Simulation summary

When Mg₂HgZnTe₄ (P3m1) is calculated with M08-SO, the threshold energy for strong absorption (10 per micrometer) is 3.700 eV, the spectral reflectance at 589 nm is 17.70 %, the refractive index n (λ = 589 nm) is 2.452, the extinction coefficient at 589 nm is 0.000, the refractive index n (λ = 193 nm) is 2.724 and the extinction coefficient at 193 nm is 1.327.
When RbCuMnTe₂ (I-4m2) is calculated with HSE12, the calculated bandgap energy is 2.05 eV.
When h-WO₃ (P6/mmm) is calculated with AM05, the volume is 15.1 A^3/atom. Experimentally, it has a volume of 14.99 Å³/atom (diffraction).
We ran GGA-PBEsol on TiCo₆Si₅ (Cmmm) (at 6 GPa) and found that its unit-cell parameter a is 3.971 Å, its cell parameter along the b axis is 12.00 Å, its c-axis lattice parameter is 5.271 Å, its density is 7.167 g cm⁻³, its average nearest-neighbor distance is 2.345 Å and its smallest first-neighbour distance of titanium is 2.416 Å.